DFT results

* SnGe3S4 [Pm], constrained to the SnGe3Se4 lattice: LAK computed bandgap energy 1.74 eV; vs measured: Ge0.75Sn0.25S (Pnma): band gap 1.4 eV (nanostructure, diffuse reflectance)
* CrWN2 [P63/mmc]: r2SCAN (remark: doubtful) computed bandgap energy 0.00 eV
* Zn3CdS3Se [R3m], under biaxial strain of +2% in the (0001) plane: HSE06@PBE computed bandgap energy 2.33 eV
* PtSnSe4 [P-3m1]: HSE06 computed bandgap energy 0.00 eV
* Sb4S3SeTe2, sheet, +1% uniaxial strain along a shortest lattice vector: HSE06 computed bandgap energy 1.04 eV
* La2MgO4 [I4/mmm]: r2SCAN computed bandgap energy 2.87 eV
* zincblende SiGe, under biaxial strain of +0.75% in the (001) plane: HSE06 computed bandgap energy 1.06 eV; vs measured: Si0.5Ge0.5 (alloy, amorphous): optical gap 1.45 eV (film, hydrogenated a-Si,Ge:H, about 50 at.% Ge, glow discharge, Tauc plot)
* Li5NCl2 [R-3m]: HSE06 computed bandgap energy 3.12 eV
* Co2CaCO [Fmmm], under 8 GPa pressure: PBE computed bandgap energy 0.00 eV
* NiCoPAs [Pmm2]: WC computed bandgap energy 0.00 eV
* PdTeSe [P21/c], +0.8% uniaxial strain along [001]: PBE computed bandgap energy 0.00 eV
* ZnMg2O3 [P-6m2]: PBE0 computed bandgap energy 4.36 eV
* Pb2SSe [Pmm2], -0.5% [010] uniaxial strain: LDA computed bandgap energy 0.34 eV; vs measured: unstrained PbS0.5Se0.5 (alloy, Fm-3m): band gap 0.33 eV (300 K)
* ScCuI3Br [Cm], constrained to the CuGaI3Br lattice: LDA computed bandgap energy 0.18 eV
* CsPbI3 [I4/mcm], +3.6% uniaxial strain along [100]: HSE06@PBE computed bandgap energy 1.87 eV
* HfO2 [P42/nmc]: GW (G0W0@PBE) computed bandgap energy 6.33 eV; vs measured: HfO2 (phase not stated): band gap 5.6 eV (approximate, gate dielectric)
* Ti2N2ClBr [Pmm2], +1.5% biaxial strain in the (001) plane: MS2 computed bandgap energy 0.90 eV
* sinoite (Si2N2O), under biaxial strain of -0.8% in the (001) plane: HSE06 computed bandgap energy 6.65 eV
* HfAl2CaO6 [P4/mmm]: HSE06@PBE computed bandgap energy 4.00 eV
* AlInN2 [P3m1]: HSE06@PBE computed bandgap energy 1.71 eV; vs measured: Al0.5In0.5N (alloy, wurtzite, P63mc): optical gap 2.56 eV (film, sputtered on sapphire, degenerate n-type 10^20-10^21 cm-3, Burstein-Moss shifted)
* Ru4Nb2TaTi [Amm2]: LDA computed bandgap energy 0.00 eV
* SrTiO3 [P4/mbm], -0.8% biaxial strain in the (110) plane: GLLB-SC computed bandgap energy 3.94 eV; vs measured: unstrained SrTiO3 (Pm-3m): band gap 3.2 eV (powder, photoelectrochemical photocurrent spectrum)
* NiRu2 [P4/nmm]: WC computed bandgap energy 0.00 eV
* wurtzite ZnTe: GW (G0W0@PBE) computed bandgap energy 2.08 eV; vs measured: ZnTe (P63mc): band gap 2.3 eV (nanostructure, micro-photoluminescence of single nanowires at room temperature)
* YSeH [P-6m2], +1.5% biaxial strain in the (0001) plane: GW (G0W0@LDA) computed bandgap energy 2.10 eV
* SnZrBa2O6 [P4/mmm], constrained to the Ba2TiSnO6 lattice: PBEsol computed bandgap energy 3.20 eV; vs measured: unstrained BaZr0.5Sn0.5O3 (alloy, Pm-3m): band gap 4.2 eV (UV-vis diffuse reflectance at room temperature)
* SnSi2C3 [Cm]: PBE computed bandgap energy 0.94 eV
* hexagonal FeTe: PBE+rVV10L computed bandgap energy 0.00 eV
* TiHf2S3Se3, sheet: LDA (VWN) computed bandgap energy 0.26 eV
* Zr3Pb2CaO9 [Amm2]: HSE06@PBE computed bandgap energy 4.42 eV
* BaO2 [Cmmm]: PBEsol computed bandgap energy 1.97 eV
* Ga4TeSeS2 [P3m1]: LDA (VWN) computed bandgap energy 0.20 eV